Calculated properties

ZrTa2Ti3Ge2Si in Amm2 by MACE-MPA-0 (machine-learned potential) → bulk modulus B 171 GPa
IF5 in Cmc2_1, at 2 GPa by PET-OMAD-S+D3(BJ) (machine-learned potential) → V/N 15 Å³ per atom; vs experiment: IF5 (C2/c) at ambient pressure: volume = 15.91 Å³/atom (diffraction)
ordered Ca0.8Sr0.2Te in R-3m by PET-MAD-S 1.6 (machine-learned potential) → frequency of the lowest Γ-point optical mode (negative values denote imaginary frequencies) 44.04 cm^-1
SnGe4C in Cm, -1% uniaxial strain along [001] by DFT-HSE06 → calculated Eg 0.0 eV
Cu2CdGeS4 in Pmn2_1, at 12 GPa by DFT-HSE06 → calculated Eg^dir 2.254 eV, median ħω of optical transitions 7.065 eV; vs experiment: Cu2CdGeS4 (orthorhombic, Pmn21) at ambient pressure: band gap = 2.05 eV
Y2Cu2Ge in Cmmm by DFT-r2SCAN → DOS within ~0.2 eV of EF 0.613 states/eV per atom
chromium bismuth oxide (CrBiO3) in Pm-3m by DFT-HSE06 (remark: not the ground state; doubtful) → calculated Eg 1.2 eV; vs experiment: CrBiO3 (C2/c): band gap = 2.7 eV (approximate value)
calcium aluminum oxide (Ca2AlO4) in I4/mmm by SevenNet-l3i5 (machine-learned potential) → C44 45.99 GPa, isotropic Poisson ratio (VRH) 0.332, polycrystalline P-wave velocity 7.659 km/s, polycrystalline transverse sound velocity 3.842 km/s, Debye characteristic temperature from elastic data 563.5 K
SrCaCo2In8 in Pmm2 by PET-OMat-S (machine-learned potential) → heat of formation -0.2 eV atom⁻¹
CH8N4O4Te in P-1 by PBEsol+D3(BJ) → calculated Eg 2.7 eV
BaZnGe2O6 in R-3 by DFT-r2SCAN → C33 198.3 GPa, C44 19.27 GPa, isotropic Poisson ratio (VRH) 0.313, polycrystalline P-wave velocity 5.805 km/s, polycrystalline transverse sound velocity 3.028 km/s, Debye characteristic temperature from elastic data 416.9 K
wolframite InTaO4 in P2/c, +1% biaxial strain in the (001) plane by DFT-r2SCAN → harmonic average of the effective mass of holes over crystal directions 2.011 m_0, strain energy 2.075 meV/atom, mean in-plane normal stress in the tension-positive convention 2.929 GPa